crystal & symmetry & system & method & remark & result & experimental value \\
\hline
Cu3Au-type MnPt$_3$ & - & ISPIN = 1 & LDA & - & volume 13.7 Å³ per atom & MnPt3 (Pm-3m): volume = 14.83 Å³/atom (diffraction) \\
TlCa$_2$Li & Fm$\bar{3}$m, no. 225 & - & PBE & - & calculated band gap 0.00 eV & - \\
Ge2Si & Fm-3m & - & SevenNet-l3i5 (machine-learned potential) & - & volume 19.7 Å³ per atom & - \\
zincblende CdSe & - & - & rSCAN & - & calculated smallest direct gap 0.991 eV & band gap = 1.68 eV (zincblende, 298 K) \\
Mn2SSe & P3m1 & - & WC & not the ground state & mean Fermi velocity 1.730 10⁵ m/s; largest spin moment on one atom 4.247 μB & - \\
TaRuRhAl & P4mm & - & PBEsol & - & density of states within about 0.2 eV of the Fermi level 0.578 states/eV per atom; mean Fermi velocity 4.289 10⁵ m/s; shear modulus (Hill average) 94.03 GPa; Young's modulus (Hill average) 248.9 GPa; elastic constant C11 351.0 GPa; elastic constant C12 151.7 GPa & - \\
wurtzite CdTe & - & uniaxial strain ε = +1% along [1$\bar{1}$00] & PBE & - & calculated band gap 0.79 eV & CdTe (P63mc): band gap = 1.47 eV (film, UV-Vis absorption) \\
GeCrTe$_3$ & R$\bar{3}$, no. 148 & (0001) plane strained biaxially by +1% & PBE+D3(BJ) & - & lattice constant a 6.888 Å; lattice constant c 19.44 Å; density 6.329 g/cm³; mean distance to the nearest neighbour 2.599 Å; shortest distance from Te to its first shell of neighbours 2.615 Å; longest distance from Te to its first shell of neighbours 2.747 Å & unstrained GeCrTe3 (trigonal, R-3): a = 6.83, c = 20.569 Å, density = 6.091 g/cm³ (293 K, calculated from X-ray cell) \\
ordered Sc$_{0.5}$In$_{0.5}$N & P3m1, no. 156 & - & PET-MAD-S 1.6 (machine-learned potential) & - & bulk modulus 132 GPa & - \\
HgCd$_2$Te$_3$ & C222$_1$, no. 20 & - & MACE-MPA-0 (machine-learned potential) & - & formation energy -0.39 eV per atom & - \\
Al2AsSb & P-4m2 & - & PBE+D3 & - & lowest optical phonon at the zone centre (negative if imaginary) 79.66 cm⁻¹ & - \\
MnCoNi6 & P4/mmm & - & optB86b-vdW & doubtful: it includes the strain energy of another functional's geometry & formation energy -0.03 eV per atom & - \\
AlInMgO$_4$ & R3m, no. 160 & uniaxial strain ε = +1.2% along [0001] & PBEsol & - & hole mass (harmonic mean over directions) 2.496 m_e; energy relative to the unstrained cell 0.926 meV/atom; uniaxial stress, positive in tension 2.362 GPa & - \\
TiV4Mo & F-43m & - & PBE & - & volume 14.5 Å³ per atom & - \\
Sn$_4$MnTi & P6$_2$22, no. 180 & - & PBE & - & magnetic moment 0.42 μB per atom & - \\
Ru$_8$Nb$_4$TaTi$_3$ & P4mm, no. 99 & pressure: 16 GPa & LDA (VWN) & - & density of states within about 0.4 eV of the Fermi level 0.741 states/eV per atom & - \\
ordered InP$_{0.6}$As$_{0.4}$ & R3m, no. 160 & uniaxial strain ε = +0.5% along [0001] & PBEsol & - & lattice constant a 4.212 Å; lattice constant c 51.91 Å; density 5.103 g/cm³; mean distance to the nearest neighbour 2.572 Å; shortest distance from P to its first shell of neighbours 2.552 Å; longest distance from P to its first shell of neighbours 2.568 Å & - \\
VBiSe$_4$ & P$\bar{6}$m2, no. 187 & under +4.5% shear between [11$\bar{2}$0] and [0001] & PBE+D3(BJ) & - & density of states within about 0.2 eV of the Fermi level 0.535 states/eV per atom; spin polarisation near the Fermi level -9.67 %; largest spin moment on one atom 0.985 μB; energy relative to the unstrained cell -0.071 meV/atom; shear stress -0.047 GPa & - \\
SbVN$_2$Cl$_2$ & - & two-dimensional crystal, ε$_{biax}$ = +1.6% in plane & PBEsol & - & work function 5.76 eV & - \\
Mg3SeTe2 & P3m1 & - & LDA & - & lowest optical phonon at the zone centre (negative if imaginary) 32.12 cm⁻¹; mean electronic relative permittivity 5.421 & - \\
Sc$_2$S$_2$Se & P$\bar{3}$m1, no. 164 & - & PET-OMat-S+D3(BJ) (machine-learned potential) & - & shear modulus (Hill average) 8.77 GPa; Young's modulus (Hill average) 24.15 GPa; elastic constant C11 60.80 GPa; elastic constant C12 26.52 GPa; elastic constant C13 12.17 GPa; elastic constant C33 71.42 GPa & - \\
AlScLu$_2$O$_6$ & R3, no. 146 & - & PBE & doubtful: it includes the strain energy of another functional's geometry & energy relative to the R-3 order with 73% unlike pairs 31.21 meV/atom & - \\
WNbCN & Pmm2, no. 25 & under +6.75% shear between [010] and [001] & r2SCAN & - & density of states within about 0.2 eV of the Fermi level 0.097 states/eV per atom; energy relative to the unstrained cell 33.10 meV/atom; shear stress 14.49 GPa & - \\
hcp Sc & - & - & PET-OMAD-S (machine-learned potential) & - & lowest optical phonon at the zone centre (negative if imaginary) 135.3 cm⁻¹ & - \\
HfZrO4 & Cmmm & -1% biaxial strain in the (001) plane & PBEsol & - & energy relative to the unstrained cell 3.085 meV/atom; mean in-plane stress, positive in tension -3.698 GPa & - \\
ordered Sc$_{0.5}$Ga$_{0.5}$N & R$\bar{3}$m, no. 166 & - & PBE & - & lowest optical phonon at the zone centre (negative if imaginary) 124.6 cm⁻¹; mean electronic relative permittivity 9.075; long-wavelength refractive index (mean over directions) 3.013; birefringence (extraordinary less ordinary index) -0.057 & - \\
Sn$_2$LaNaO$_6$ & I$\bar{4}$2m, no. 121 & - & PBEsol & - & electron effective mass 0.31 electron masses & - \\
Pd$_2$PtHfGe$_2$ & P2/m, no. 10 & - & PBE & - & lattice constant a 6.169 Å; lattice constant b 4.062 Å; lattice constant c 8.463 Å; density 12.20 g/cm³; mean distance to the nearest neighbour 2.663 Å; β of the conventional cell 110.1 ° & - \\
AlAuMn$_2$ & P4/mmm, no. 123 & - & PBE & - & formation energy -0.09 eV per atom & - \\
Ru$_2$SrAs$_2$ & I4/mmm, no. 139 & uniaxial strain ε = -2% along [100] & LDA & - & volume 18.6 Å³ per atom & - \\
Ni3Fe & R-3m & - & PBEsol & - & volume 10.5 Å³ per atom & Ni3Fe (Pm-3m): volume = 11.14 Å³/atom (diffraction) \\
TiSnSrBaO$_6$ & Pmm2, no. 25 & - & TPSS & - & volume 13.3 Å³ per atom & - \\